trigonal Ge3C (P-3m1) by GFN1-xTB (tight binding) -> density of states within about 0.2 eV of the Fermi energy 0.517 states/eV per atom
SnBiInTe4, 2D sheet, -0.75% in-plane biaxial strain by HSE06@PBE (remark: doubtful: the step to a band edge, which was taken from another method's bands, may not hold here) -> valence band maximum below the vacuum level 4.91 eV
Li2TaVO6 (R3) by optB88-vdW -> V/N 10.2 Å³ per atom
monoclinic Co2ZnO3 (C2/m), non-spin-polarized by WC (remark: doubtful: it includes the strain energy of another functional's geometry) -> total energy with respect to the ferromagnetically initialised solution 324.8 meV per Co atom
hexagonal SrCaO2 (P-6m2), in the unit cell of BaCaO2 by GGA-PBEsol -> lowest zone-center optical phonon frequency (negative if imaginary) 108.7 cm-1, mean clamped-ion dielectric constant 3.975
Fe2Co3Pt3 (P-4m2), +1.2% uniaxial strain along [001] by GGA-PBE -> mean ε_trans -0.430 %
bcc Fe (Im-3m) by MACE-MPA-0 (machine-learned potential) -> V/N 11.9 Å³ per atom; vs experiment: volume 11.78 Å³/atom (298 K, diffraction)
hexagonal tripotassium antimonide by GLLB-SC -> CBM effective mass 0.25 m_e
rhombohedral ScGaO3 (R-3), R-3 chemical order, 25% hetero-pairs by MACE-MPA-0 (machine-learned potential) -> total energy with respect to the R3c-ordered phase 1.979 meV per atom
tetragonal K6Co2O5 (P4_2/mnm) by r²SCAN -> net magnetic moment μ 0.00 μB per atom
monoclinic magnesium metavanadate (C2/m), +1.6% [100] uniaxial strain, lateral dimensions fixed by PET-MAD-S 1.6 (machine-learned potential) -> E(ε) − E(0) 0.811 meV per atom, tension-positive uniaxial stress 1.163 GPa
trigonal Sn2Se3Te (P-3m1), in the unit cell of Pt2Se3Te by PBE+D3(BJ) (remark: doubtful) -> density of states within about 0.4 eV of the Fermi energy 0.335 states/eV per atom
orthorhombic aluminium niobate (Pnc2), -1.5% equibiaxial strain in (100) by GGA-PBEsol -> E(ε) − E(0) 5.957 meV per atom, average in-plane normal stress (+ tensile, − compressive) -6.303 GPa
ZnMnF4 (P4/mmm) by GGA-PBE -> V/N 11.4 Å³ per atom
hexagonal Ni3GaBi (P-6m2) by AM05 (remark: doubtful: it includes the strain energy of another functional's geometry) -> formation energy 0.06 eV/atom
Sr2RuNbO6 (I4/m) by GGA-PBE -> formation energy -2.45 eV/atom
tetragonal HfZr4O10 (I4/m), +0.75% equibiaxial strain in (001) by DFT-LDA -> directionally averaged hole effective mass (harmonic mean) 0.694 m_e
hexagonal Ru5Ir (P-6m2), under uniaxial strain of +2.4% in the [1-100] direction by GGA-PBEsol (remark: doubtful: the k-mesh, or the interpolation on it, may be too coarse) -> density of states within about 0.2 eV of the Fermi energy 0.817 states/eV per atom
Ge2SiN4 (I-42d), -2% biaxial strain in the (001) plane by GGA-PBEsol -> V/N 10.5 Å³ per atom
orthorhombic Ru2Si (Pnma) by DFT-LDA -> density of states within about 0.4 eV of the Fermi energy 0.776 states/eV per atom
rhombohedral Ti3TaCo12 (R-3m) by GGA-PBE -> theoretical band gap Eg 0.00 eV
monoclinic Mn5Pt2Pd3 (P2/m), +1.2% equibiaxial strain in (010) by GGA-PBE -> density of states within about 0.2 eV of the Fermi energy 0.414 states/eV per atom, spin polarization near the Fermi level -34.16 %, largest local magnetic moment (spin contribution) 3.948 Bohr magnetons, E(ε) − E(0) 2.931 meV per atom, average in-plane normal stress (+ tensile, − compressive) 2.714 GPa
cubic AlLaO3, under uniaxial strain of +3% in the [110] direction by r²SCAN -> V/N 11.1 Å³ per atom; vs experiment: unstrained AlLaO3 (Pm-3m): volume 11.11 Å³/atom (diffraction)
trigonal CuCd2ZnO4 (P3m1) by MACE-MPA-0 (machine-learned potential) -> incompressibility 105 GPa